Simulation summary

As measured, bulk SiO2 (P42/mnm) has an optical gap of 8.75 eV (single crystal, 290 K, optical absorption threshold). According to DFT-HSE06, a (001) slab of α-cristobalite SiO2 (10.6-Å-thick slab) has a calculated smallest direct gap of 5.533 eV.
At the optB88-vdW level, the point defect Mg(Au) in Au1 K1 Se1 [Cmcm, #63] (substituted fraction x = 1/8) (remark: doubtful: it includes the strain energy of another functional's geometry) shows a substitution energy of -0.16 eV.
At the r2SCAN-L level, a (10-10) slab of Ga1 Zr2 [P63/mmc, #194] (16.7-Å-thick slab) shows a work function of 3.63 eV.
At the MACE-MPA-0+D3(BJ) (machine-learned potential) level, HfZrTi2S8 [C2/m] shows a volume of 20.5 Å³ per atom.